Simulation summary

At the r2SCAN level, a (110) slab of TiCu₃ [P4/nmm] shows a vacuum work function of 4.34 eV.

At the r2SCAN level, Co6Pd5 [P-1] shows a ΔEf of 0.06 eV atom⁻¹.

At the r2SCAN level, Ti₃Re₂Ni [P4/mmm] shows a magnetic moment per atom of 0.00 μB/atom.

According to r²SCAN+rVV10, a neutral selenium vacancy in Ag₂ZnGeSe₄ [I4̄] has a change in net spin moment caused by a single vacancy of 0.00 μ_B.

At the r²SCAN+rVV10 level, a neutral Se vacancy in In2Te2Se [Cc] shows a change in net spin moment caused by a single vacancy of 0.00 μ_B.

According to r2SCAN, ErAgSn [P6₃mc] has a bulk modulus of 81 GPa.

According to r2SCAN, Ca₄ZrTi₃Si₄O₂₀ [P1̄] has a crystallographic density Dx of 3.64 g/cm³, an energy relative to competing phases of 6 meV atom⁻¹ and an atomisation energy per atom of 6.59 eV atom⁻¹.

At the r2SCAN level, Ti₂WSi₂ [P4/mbm] shows a bulk modulus of 192 GPa.

According to r2SCAN, Zr₈C₃N₄ [R3̄m] has a ΔEf of -1.50 eV atom⁻¹.

At the r2SCAN level, the (10-12) surface of ZrBeB [P63/mmc] shows a surface energy of 2.45 J/m².

At the r2SCAN level, hexagonal MoTe₂ (ISPIN = 1) shows a ΔEf of -0.30 eV atom⁻¹. Experimentally, MoTe2 (P21/m) has a formation enthalpy of -84 kJ/mol, or -0.2902 eV/atom (powder, 298.15 K, quoted from O'Hare and Hope).

According to r²SCANh, CaMg15Ta8N24 [P1] has a ΔEf of -1.28 eV atom⁻¹.

At the PBEsol level, Zr₅RuSb₂ [Pbcn] shows a magnetic moment per atom of 0.00 μB/atom.

At the HSE06 level, CuPN2 [I-42d] shows a theoretical minimum direct band gap of 3.66 eV.

At the r2SCAN level, HfCr₄₇C₄₈ [P6̄2m] shows a crystallographic density Dx of 6.68 g/cm³, an energy relative to competing phases of 126 meV atom⁻¹, an atomisation energy per atom of 5.48 eV atom⁻¹ and a density of states at the Fermi level of 0.32 per eV per atom.

According to r²SCAN+rVV10, Cs₂Au₂SnS₄ [Fddd] has a crystallographic density Dx of 5.66 g/cm³, an energy relative to competing phases of -35 meV atom⁻¹ and an atomisation energy per atom of 3.61 eV atom⁻¹.